Q: What does PBE give for MgIn3 [P4/mmm, tetragonal]?
A: The heat of formation is -0.04 eV per atom.

Task: estimate the HSE06 result for Rb2AgRhBr6 [P-3m1, trigonal].
Answer: calculated min. direct gap 2.29 eV

Task: estimate the r2SCAN result for W8B2C7 [R-3m, rhombohedral].
Answer: V/N 10.2 Å³/atom

Q: What does PBE give for Sc5Tl3 [P63/mcm]?
A: The heat of formation is -0.27 eV per atom.

Q: What does r2SCAN+U give for CoTa2O6 [Fddd, orthorhombic]?
A: The magnetic moment per atom is 0.00 Bohr magnetons per atom.

Task: estimate the r2SCAN with independent particles and HSE06's gap result for NaAg(NO2)2 [Fdd2] (gap: HSE06, wavelength: 589, thickness: 500).
Answer: IPA optical dielectric constant 2.95

Task: estimate the PBE result for LuHfIr2 [Fm-3m, cubic].
Answer: calculated bandgap 0.00 eV

Task: estimate the r2SCAN result for ScZrN2 [P4/mmm, tetragonal].
Answer: G-modulus 180 GPa and Young's modulus E 432 GPa

Q: What does r2SCAN give for Zr6RuSi2 [I4/m, tetragonal]?
A: The magnetic moment per atom is 0.00 Bohr magnetons per atom.

As measured, ScRe2 (P63/mmc) has a volume of 17.23 Å³/atom (diffraction).
Task: estimate the PBE result for MgZn2-type ScRe2.
Answer: V/N 17.4 Å³/atom

Q: What does r2SCAN, harmonic give for Sr2BeN2 [I4/mmm, tetragonal]?
A: The lowest zone-centre optical mode frequency calculated with r2SCAN (negative if imaginary) is 110 cm-1, the maximum Γ-point phonon frequency ω_max (r²SCAN, no non-analytic term correction) is 1209 cm-1, the ω_min at cell-doubling q-points (r2SCAN, negative if imaginary) is 32 cm-1, the largest imaginary phonon frequency (r2SCAN, given as negative, 0 if none) is 0 cm-1, the maximum phonon wavenumber at the r2SCAN level is 1270 cm-1 and the r²SCAN mean phonon frequency is 341 cm-1.

Task: estimate the HSE06 result for NiWN2 [P63/mmc, hexagonal].
Answer: calculated bandgap 0.26 eV